Calculated properties

Within r²SCAN, LuMnRh₂ (Fm-3m, No. 225) is found to have a calculated band gap of 0.00 eV.
Within HSE06, CaF₆LiSc (P-31c, No. 163) is found to have a calculated band gap of 9.69 eV.
lithium orthotitanate (P-43m, No. 215) was studied in r2SCANh, where its calculated band gap equals 6.10 eV.
BaO₃Po (P6₃mc, No. 186) was studied in HSE06, where its calculated band gap equals 5.01 eV.
Within r2SCAN+rVV10, alpha-germanium selenide is found to have a calculated band gap of 0.10 eV. In experiments on GeSe (Pnma), the band gap is 1.08 eV (powder, optical reflectance).
Within HSE06, CdO₆Sb₂ (P-31m, No. 162) is found to have a calculated band gap of 3.53 eV. When CdO6Sb2 (P-31m) is measured, the band gap is 3.48 eV (powder, diffuse reflectance).
TlCuSe2 (I-42d) was studied in HSE06, where its calculated band gap equals 0.00 eV.
zinc molybdate (I-4, No. 82) was studied in HSE06, where its calculated band gap equals 6.04 eV. When ZnMoO4 (P2/c) is measured, the optical gap is 3.17 eV (at an unstated temperature, by optical absorption, on a powder of microcrystals).
MoO₄Zn₂ (Imm2, No. 44) was studied in r2SCAN+D4, where its calculated band gap equals 0.58 eV.
Be₂CaSb₂ (P-3m1, No. 164) was studied in HSE06, where its calculated band gap equals 0.76 eV.
Within HSE06, cobalt chloride (P2₁/c, No. 14) is found to have a calculated band gap of 3.72 eV. Measurements on CoCl2 (R-3m) find an optical gap of 3.35 eV (single crystal, charge-transfer absorption edge).
Within HSE06, HgReCl6 (C2) is found to have a calculated band gap of 2.55 eV.
Br₂Pt₂Se (I-4m2, No. 119) was studied in HSE06, where its calculated band gap equals 1.89 eV.
Ag₂I₆Re (R-3, No. 148) was studied in r2SCAN+rVV10, where its calculated band gap equals 0.84 eV.
rock salt germanium telluride was studied in HSE06, where its calculated band gap equals 0.49 eV. Measurements on GeTe (amorphous) find an optical gap of 0.7 eV (298 K, Tauc gap).
AlCaF₆Rb (Imma, No. 74) was studied in r²SCAN, where its calculated band gap equals 7.77 eV.